Calculated properties

Compound & Space group & System & Theory & Remark & Result & measured \\
\hline
NaAgZnSnS₄ & I4̄ & - & PET-OMat-S (machine-learned potential) & - & ΔH_f -0.60 eV per atom & - \\
MgCdZn2O4 & Pmm2 & - & r2SCAN+rVV10 & - & bulk modulus 134 GPa & - \\
Al₂Te₅ & I4/m & - & PBEsol+D3(BJ)-ATM & - & Γ-point frequency of the computational cell's topmost phonon branch 341.3 cm⁻¹ & - \\
Ga2BP3 & Cmc21 & - & PBEsol & - & ΔH_f -0.33 eV per atom & - \\
ordered AlP₀.₂₅As₀.₂₅Sb₀.₅ & P4̄m2 & - & SevenNet-l3i5 (machine-learned potential) & - & volume per atom 26.3 Å3/atom & - \\
ordered Sn₀.₂₅Si₀.₇₅ & R3m & on the lattice of GeSi3 & r2SCAN & - & avg. NN distance r_NN 2.339 Å; average distance from the Sn site to its 4 nearest neighbors 2.449 Å & - \\
Y₃Hg₂Ga & P4/mmm & - & LDA & - & volume per atom 23.0 Å3/atom & - \\
Ba₂AuAs & R3m & - & PET-OMAD-S (machine-learned potential) & - & volume per atom 36.3 Å3/atom & - \\
MgS₂ & Pa3̄ & -1% biaxial strain in the (001) plane & PBEsol & without LO-TO splitting & highest phonon wavenumber at q = 0 (without LO–TO splitting) 494 cm⁻¹ & - \\
MgTe & P42/mnm & - & LDA & - & computed E_gap 2.36 eV & MgTe (F-43m): band gap = 3.5 eV (quoted in the Experimental column of Table 1) \\
ordered In₀.₅Ga₀.₅Te & R3m & - & rVV10 & - & wavenumber of the lowest-lying optical phonon at the Brillouin zone centre (negative if imaginary) 18.22 cm⁻¹ & - \\
Ga₃PO₇ & R3m & - & PBEsol & - & volume per atom 11.1 Å3/atom & volume = 11.06 Å³/atom (293 K, diffraction) \\
NbPtCu₄ & F4̄3m & +0.8% biaxial strain in the (110) plane & r2SCAN & - & volume per atom 13.0 Å3/atom & - \\
Sr₃Zn₂O₅ & Immm & - & r2SCAN & - & average electron effective mass 0.37 m₀ & - \\
LaAuGa₆ & P4/mmm & at 10 GPa & r2SCAN & - & volume per atom 17.9 Å3/atom & - \\
YNiCuSi₂ & I4̄m2 & - & PBEsol & - & ρ_ab (phonon-limited, 300 K) 12.55 micro-ohm cm; phonon resistivity ρ_ph parallel to c at T = 300 K 7.752 micro-ohm cm; electron-phonon coupling constant λ 0.266; electron mean free path at 300 K 11.56 nm & - \\
Ca₃Fe₂PbO₉ & P3̄m1 & on the lattice of Ba3Fe2PbO9 & HSE12s & - & D(E) averaged from about 0.4 eV below to about 0.4 eV above E_F 0.073 states/eV per atom; spin polarization near E_F 96.18 %; maximum local spin moment 3.942 μB & - \\
SrMgTe2 & R-3m & - & LDA & - & volume per atom 30.1 Å3/atom & - \\
AuAlS₂ & C2/c & -1.5% biaxial strain in the (001) plane & PBEsol & doubtful & static dielectric constant κ 12.5 & - \\
layered hexagonal MgMoN₂ & - & at 3 GPa & PET-OMAD-S (machine-learned potential) & - & single-crystal elastic constant C44 189.3 GPa; Poisson's ratio (Hill) 0.192; isotropic aggregate V_P 9.118 km/s; speed of sound (shear waves, polycrystal) 5.630 km/s; elastic Debye temperature θ_D 874.3 K & - \\
Ca2MnO3 & Immm & - & PBEsol & - & magnetization M 0.00 μB/atom & - \\
BaAu₂SiTe₄ & I222 & - & PBEsol & - & ΔH_f -0.48 eV per atom & - \\
CsCl-type CoZr & - & - & PBEsol & not the ground state & magnetization M 0.21 μB/atom & - \\
In₄NSb₂As & Pm & - & SevenNet-l3i5 (machine-learned potential) & - & volume per atom 28.6 Å3/atom & - \\